Calculated properties

chalcopyrite copper gallium sulfide, under biaxial strain of -0.75% in the (001) plane / HSE06 / computed energy band gap 2.17 eV; vs observed: unstrained CuGaS2 (I-42d): band gap 2.5 eV (10 K, free-exciton photoluminescence)
Hf₄CoAl [I422] / HSE06 / computed energy band gap 0.00 eV
B2 barium telluride / PBEsol / computed energy band gap 0.64 eV
MgLa₃Y₂ [P4/mmm], -0.75% strain applied along the [110] axis / optB88-vdW / computed energy band gap 0.00 eV